With DFT-PBE, we obtain for AgIn4 (I4/mmm) an elastic constant C33 of 48.72 GPa and an elastic constant C44 of 4.29 GPa.
Calculations on ordered GaTe0.5Se0.5 (P3m1) with rev-vdW-DF2 yield an elastic constant C33 of 30.05 GPa, an elastic constant C44 of 9.62 GPa and a Poisson's ratio (Hill average) of 0.245.
With DFT-PBE, we obtain for Cd2ZnSe3 (I-4m2) an elastic constant C33 of 64.94 GPa, an elastic constant C44 of 24.11 GPa, a Poisson's ratio (Hill average) of 0.336, a longitudinal speed of sound in a polycrystal of 3.700 km/s, a transverse speed of sound in a polycrystal of 1.838 km/s and an elastic Debye temperature of 203.1 K.
With DFT-PBEsol, we obtain for BeHgS2 (P6_3mc) an elastic constant C33 of 181.7 GPa, an elastic constant C44 of 27.51 GPa, a Poisson's ratio (Hill average) of 0.318, a longitudinal speed of sound in a polycrystal of 4.283 km/s, a transverse speed of sound in a polycrystal of 2.215 km/s and an elastic Debye temperature of 275.6 K.
With DFT-PBE, we obtain for ordered In0.5Sc0.5N (P3m1) an elastic constant C33 of 162.7 GPa, an elastic constant C44 of 47.17 GPa, a Poisson's ratio (Hill average) of 0.335, a longitudinal speed of sound in a polycrystal of 6.165 km/s, a transverse speed of sound in a polycrystal of 3.072 km/s and an elastic Debye temperature of 413.4 K.
With DFT-PBE, we obtain for GaN3Sc2 (I4/mmm) an elastic constant C33 of 328.6 GPa, an elastic constant C44 of 150.5 GPa, a Poisson's ratio (Hill average) of 0.219, a longitudinal speed of sound in a polycrystal of 8.587 km/s, a transverse speed of sound in a polycrystal of 5.150 km/s and an elastic Debye temperature of 761.2 K.
With DFT-PBE, we obtain for AlN3Sc2 (P-3m1) an elastic constant C33 of 465.3 GPa, an elastic constant C44 of 133.6 GPa, a Poisson's ratio (Hill average) of 0.222, a longitudinal speed of sound in a polycrystal of 9.824 km/s, a transverse speed of sound in a polycrystal of 5.874 km/s and an elastic Debye temperature of 884.2 K.
With DFT-PBEsol, we obtain for MgSSeSn (R3m) an elastic constant C33 of 96.97 GPa and an elastic constant C44 of 39.29 GPa.
Calculations on AlN4Sc2Y (I4/mmm) with DFT-PBEsol yield an elastic constant C33 of 438.9 GPa, an elastic constant C44 of 146.8 GPa, a Poisson's ratio (Hill average) of 0.216, a longitudinal speed of sound in a polycrystal of 9.056 km/s, a transverse speed of sound in a polycrystal of 5.449 km/s and an elastic Debye temperature of 796.2 K.
Calculations on Ge7Si3 (R3m) with GFN1-xTB (tight binding) yield an elastic constant C33 of 132.4 GPa and an elastic constant C44 of 33.58 GPa.
Calculations on Cs2Te (P63/mmc) with PBE+D3 yield an elastic constant C33 of 18.50 GPa and an elastic constant C44 of 7.02 GPa.
Calculations on AlN3Ti2 (P-3m1) with DFT-PBE yield an elastic constant C33 of 536.0 GPa and an elastic constant C44 of 181.9 GPa.
With DFT-PBEsol, we obtain for TaWAl6 (P4/mmm) an elastic constant C33 of 288.4 GPa, an elastic constant C44 of 108.0 GPa, a Poisson's ratio (Hill average) of 0.242, a longitudinal speed of sound in a polycrystal of 6.098 km/s, a transverse speed of sound in a polycrystal of 3.560 km/s and an elastic Debye temperature of 474.2 K.
With DFT-PBEsol, we obtain for Ga2AlSb3 (P3m1) an elastic constant C33 of 105.3 GPa, an elastic constant C44 of 26.96 GPa, a Poisson's ratio (Hill average) of 0.260, a Vickers hardness (empirical estimate) of 4.602 GPa, a longitudinal speed of sound in a polycrystal of 4.285 km/s and a transverse speed of sound in a polycrystal of 2.440 km/s.
Calculations on Ga2NP (P-4m2) with DFT-PBE yield an elastic constant C33 of 150.3 GPa, an elastic constant C44 of 80.80 GPa, a Poisson's ratio (Hill average) of 0.251, a Vickers hardness (empirical estimate) of 9.836 GPa, a longitudinal speed of sound in a polycrystal of 6.373 km/s and a transverse speed of sound in a polycrystal of 3.673 km/s.
In the lab, InSe2Tl (I4/mcm) shows a C33 of 83.54 GPa (single crystal, ultrasonic pulse-echo overlap) and a C44 of 11.88 GPa (single crystal, ultrasonic pulse-echo overlap). Calculations on InSe2Tl (I4/mcm) with DFT-PBE yield an elastic constant C33 of 68.65 GPa, an elastic constant C44 of 8.20 GPa, a Poisson's ratio (Hill average) of 0.296, a longitudinal speed of sound in a polycrystal of 2.373 km/s, a transverse speed of sound in a polycrystal of 1.277 km/s and an elastic Debye temperature of 136.5 K.
Calculations on ordered Ca0.5Sr0.5SnO3 (P4/mmm) with DFT (LDA) yield an elastic constant C33 of 345.6 GPa, an elastic constant C44 of 73.27 GPa, a Poisson's ratio (Hill average) of 0.273, a longitudinal speed of sound in a polycrystal of 7.068 km/s, a transverse speed of sound in a polycrystal of 3.947 km/s and an elastic Debye temperature of 559.4 K.
In experiments on O2Ti (P42/mnm), the C33 is 483.95 GPa (rutile, single crystal, 298 K), the C44 is 124.43 GPa (rutile, single crystal, 298 K) and the Poisson's ratio is 0.28 (296 K, purity 99.6%, sample density 4.01 g/cm3). Calculations on rutile O2Ti with DFT-PBEsol yield an elastic constant C33 of 497.4 GPa, an elastic constant C44 of 119.0 GPa and a Poisson's ratio (Hill average) of 0.291.
In experiments on C (diamond, Fd-3m), the Poisson's ratio is 0.07 (CVD), the Vickers hardness is 10000 kgf/mm², the longitudinal speed of sound is 18.6 km/s and the transverse speed of sound is 12300 m/s. With DFT-PBE, we obtain for hexagonal diamond (C) an elastic constant C33 of 1288 GPa, an elastic constant C44 of 458.6 GPa, a Poisson's ratio (Hill average) of 0.069, a Vickers hardness (empirical estimate) of 79.05 GPa, a longitudinal speed of sound in a polycrystal of 18.00 km/s and a transverse speed of sound in a polycrystal of 12.24 km/s.
With DFT-PBEsol, we obtain for AsB (P6_3mc) (lattice fixed to that of BP) an elastic constant C33 of 582.9 GPa and an elastic constant C44 of 120.3 GPa.
Calculations on InN3Sc2 (P-3m1) with DFT-PBE yield an elastic constant C33 of 365.6 GPa, an elastic constant C44 of 91.28 GPa, a Poisson's ratio (Hill average) of 0.245, a longitudinal speed of sound in a polycrystal of 7.706 km/s, a transverse speed of sound in a polycrystal of 4.480 km/s and an elastic Debye temperature of 646.8 K.
With DFT-PBE, we obtain for AlCu2O4Sc (P-3m1) an elastic constant C33 of 434.7 GPa, an elastic constant C44 of 26.78 GPa, a Poisson's ratio (Hill average) of 0.334, a longitudinal speed of sound in a polycrystal of 6.852 km/s, a transverse speed of sound in a polycrystal of 3.417 km/s and an elastic Debye temperature of 502.9 K.
With DFT-PBE, we obtain for GaO3Y (R32) an elastic constant C33 of 206.9 GPa, an elastic constant C44 of 51.65 GPa, a Poisson's ratio (Hill average) of 0.336, a longitudinal speed of sound in a polycrystal of 6.542 km/s, a transverse speed of sound in a polycrystal of 3.253 km/s and an elastic Debye temperature of 469.5 K.
With DFT-PBE, we obtain for Ca2HN (P-3m1) an elastic constant C33 of 103.6 GPa and an elastic constant C44 of 7.63 GPa.
With DFT-PBE, we obtain for Si8TaW3 (I4/mmm) an elastic constant C33 of 497.0 GPa, an elastic constant C44 of 196.3 GPa, a Poisson's ratio (Hill average) of 0.189, a longitudinal speed of sound in a polycrystal of 6.691 km/s, a transverse speed of sound in a polycrystal of 4.144 km/s and an elastic Debye temperature of 565.5 K.
Calculations on Ge7C (R3) with GFN1-xTB (tight binding) yield an elastic constant C33 of 111.8 GPa and an elastic constant C44 of 35.20 GPa.
With DFT-PBE, we obtain for anatase HfO2 an elastic constant C33 of 220.9 GPa and an elastic constant C44 of 31.52 GPa.
Calculations on ordered InSe0.5S0.5 (P3m1) with PBE+D3(BJ) yield an elastic constant C33 of 37.38 GPa and an elastic constant C44 of 11.56 GPa.
Calculations on ordered CaCl0.4Br1.6 (P4/n) (lattice fixed to that of Sr5Cl2Br8) with DFT-PBEsol yield an elastic constant C33 of 36.17 GPa, an elastic constant C44 of 7.42 GPa, a Poisson's ratio (Hill average) of 0.282, a longitudinal speed of sound in a polycrystal of 2.856 km/s, a transverse speed of sound in a polycrystal of 1.574 km/s and an elastic Debye temperature of 168.5 K.
With PBE+D3(BJ), we obtain for 1T-PtS2 (P-3m1) (lattice fixed to that of PtSe2) an elastic constant C33 of 8.04 GPa and an elastic constant C44 of 22.23 GPa.
With GFN1-xTB (tight binding), we obtain for C6NbSi5 (P3m1) an elastic constant C33 of 370.3 GPa and an elastic constant C44 of 73.54 GPa.
Calculations on ordered SnSSe0.5Te0.5 (P3m1) with PBE+D3 yield an elastic constant C33 of 25.08 GPa and an elastic constant C44 of 8.81 GPa.